HSE06 run on AuCu2SbS4 (#121) finished: volume = 20.9 Å³ per atom
r2SCAN+D3(BJ) run on Al4P2AsSb (R3m), at 2 GPa finished: computed band gap = 0.35 eV
r2SCAN+SOC run on Li2BaCaP2 (P-3m1) finished: formation energy = -1.15 eV per atom
PET-OMat-S (machine-learned potential) run on cubic V3Si finished: volume = 13.0 Å³ per atom; vs experiment: volume 13.15 Å³/atom (diffraction)